First-principles data

Q: What does DFT-r2SCAN give for orthorhombic Cu2Ag3F7 (space group Cmmm, no. 65)?
A: The calculated band gap is 1.1 eV.

Task: estimate the r2SCAN+U result for tetragonal BaCrC2O6 (space group I4/m, no. 87).
Answer: calculated band gap 4.0 eV

As measured, TlCsCl3 (perovskite) has an optical gap of 2.5 eV (approximate value).
Task: estimate the HSEsol result for cubic TlCsCl3 (space group Fm-3m, no. 225).
Answer: calculated band gap 1.8 eV

Task: estimate the DD-r2SCANH with spin-orbit coupling result for monoclinic TlSbO2 (space group C2/c, no. 15).
Answer: calculated band gap 2.3 eV

Task: estimate the DFT-r2SCAN result for Co2HfSi (space group P63/mmc).
Answer: calculated band gap 0.0 eV

Task: estimate the r2SCAN+rVV10 result for rhombohedral CrNa4Se2Br3 (space group R-3m, no. 166).
Answer: calculated band gap 1.4 eV

Task: estimate the r2SCAN+rVV10 result for Ba3Cd2O3S2 (space group R3m).
Answer: calculated band gap 2.3 eV

Q: What does DFT-HSE06 give for NaBiHf2O6 (space group R3)?
A: The calculated band gap is 4.6 eV.

Q: What does DFT-r2SCAN give for Y2FeAl3 (space group R-3m)?
A: The calculated band gap is 0.0 eV.

Task: estimate the DFT-r2SCAN result for hexagonal Bi2TaLa3As3 (space group P6_3/mcm, no. 193).
Answer: calculated band gap 0.0 eV

Task: estimate the DD-r2SCANH with spin-orbit coupling result for orthorhombic Cs3SbS4 (space group Pnma, no. 62).
Answer: calculated band gap 4.6 eV

Task: estimate the DD-r2SCANH with spin-orbit coupling result for Na3AuS2 (space group Ibam).
Answer: calculated band gap 4.4 eV

Task: estimate the DFT-r2SCAN result for Ca2ZnP2 (space group Cmc21).
Answer: calculated band gap 1.3 eV

Task: estimate the r2SCAN+rVV10 result for trigonal WK4O4Te (space group P3m1, no. 156).
Answer: calculated band gap 2.6 eV

Q: What does r2SCANh give for pyrochlore Hf2Lu2O7 (space group Fd-3m, no. 227)?
A: The calculated band gap is 4.1 eV.

Task: estimate the DFT-HSE06 result for orthorhombic PbNa2O3 (space group Immm, no. 71).
Answer: calculated band gap 1.5 eV

Task: estimate the DFT-HSE06 result for trigonal CdPbOF2 (space group P3m1, no. 156).
Answer: calculated band gap 2.2 eV

Experiment gives BiAgCs2Cl6 (cubic double perovskite, Fm-3m) a band gap of 2.77 eV (powder, optical absorption).
Task: estimate the HSEsol result for tetragonal BiAgCs2Cl6 (space group P4/mmm, no. 123).
Answer: calculated band gap 0.4 eV

Q: What does DFT-r2SCAN give for orthorhombic Ba5IrGeBi (space group Fmmm, no. 69)?
A: The calculated band gap is 0.0 eV.

Task: estimate the DFT-PBE result for LuCuSe2 (space group P3m1).
Answer: calculated band gap 1.1 eV

Task: estimate the DFT-HSE06 result for ThBe2C2 (space group P-3m1).
Answer: calculated band gap 0.8 eV

Q: What does DFT-HSE06 give for tetragonal AuBi2NdO4 (space group P4/mmm, no. 123) (remark: 4f levels left out)?
A: The calculated band gap is 1.2 eV.

Q: What does DFT-HSE06 give for orthorhombic ThSrBaO4 (space group Pmc2_1, no. 26)?
A: The calculated band gap is 4.7 eV.

When HfO2 (P21/c) is measured, the band gap is 5.9 eV.
Task: estimate the r2SCANh result for tetragonal HfO2 (space group I4_1/acd, no. 142).
Answer: calculated band gap 5.3 eV